Benchmark for A15 Zr3Sn

Lattice constant a
- calculated, GGA-PBEsol: 5.57 Å
- calculated, r²SCAN: 5.635 Å
- measured: 5.65 Å (A15, rapidly quenched)
- measured: 5.634 Å (beta-W type, Guinier X-ray diffraction)
- measured: 5.63 Å (diffraction)

Volume
- calculated, HSE06: 22.25 Å³/atom
- calculated, r2SCAN-L: 22.4 Å³/atom
- calculated, MS-B86bl: 22.23 Å³/atom
- calculated, LAK: 23.48 Å³/atom
- calculated, PET-MAD-S 1.6 (machine-learned potential): 22.43 Å³/atom
- calculated, r²SCAN: 22.39 Å³/atom
- calculated, LDA: 21.15 Å³/atom
- calculated, rev-vdW-DF2: 22 Å³/atom
- calculated, HSE12: 22.25 Å³/atom
- calculated, GGA-PBEsol: 21.55 Å³/atom
- calculated, AM05: 21.57 Å³/atom
- calculated, PET-OMAD-S (machine-learned potential): 21.48 Å³/atom
- calculated, GGA-PBE: 22.41 Å³/atom
- calculated, SevenNet-l3i5 (machine-learned potential): 22.55 Å³/atom
- measured: 22.31 Å³/atom (diffraction)

Band gap
- calculated, LDA (VWN): 0.00 eV
- calculated, optB88-vdW: 0.00 eV
- calculated, GGA-PBEsol: 0.00 eV
- calculated, WC: 0.00 eV
- calculated, revPBE: 0.00 eV
- calculated, r2SCAN-L: 0.00 eV
- calculated, r²SCAN: 0.00 eV
- calculated, HSE12: 0.00 eV
- calculated, rev-vdW-DF2: 0.00 eV
- calculated, AM05: 0.00 eV
- calculated, HSE06: 0.00 eV
- calculated, LDA: 0.00 eV
- calculated, LAK: 0.00 eV
- calculated, GGA-PBE: 0.00 eV
- measured: 0 eV (A15, a metal, no gap)